BiSbTe5 (No. 8) / DFT-LDA / average volume per atom: 34.5 Å3/atom
Pt2CuAg5 (I4/mmm) / HSE12 / theoretical energy band gap: 0.00 eV
AgSb3 (R-3m) / OFR2 / formation energy: 0.09 eV atom⁻¹
Fe2Ga2Ge (No. 164) / HSE06 hybrid DFT (remark: not the ground state) / average volume per atom: 15.7 Å3/atom
ordered ZnS0.25Se0.5Te0.25 (No. 12) / HISS / density of states N(E) averaged over approximately EF ± 0.2 eV: 0.075 states/eV per atom
Li2AlGaSe4 (I-4) / DFT (PBEsol) / average volume per atom: 22.9 Å3/atom
RbScC2O6 (No. 148) / r2SCAN meta-GGA (remark: doubtful) / hole eff. mass (directional harmonic avg.): 3.508 mₑ
rutile tin dioxide (No. 136), (100) biaxial strain, ε = +1.5% / rigid-ion Morse (force field) / average volume per atom: 12.1 Å3/atom; vs experimental value: unstrained SnO2 (P42/mnm): volume 11.92 Å³/atom (diffraction)